Y2Te2Se, 2D sheet, two layers, parallel, Te over Y
functional: revPBE+D3(BJ)-ATM
bilayer E_bind per unit area: 0.471 J/m2

CsRbBr2 in P4/mmm, 2 + 2 superlattice
functional: DFT (r2SCAN)
average volume per atom: 37.8 Å^3/atom

TaNbCN in No. 6
functional: DFT-PBEsol
average volume per atom: 11.0 Å^3/atom

CdI2-type CoTe2
functional: AM05
average volume per atom: 22.1 Å^3/atom
expt.: CoTe2 (Pnnm): volume 21.60 Å³/atom (diffraction)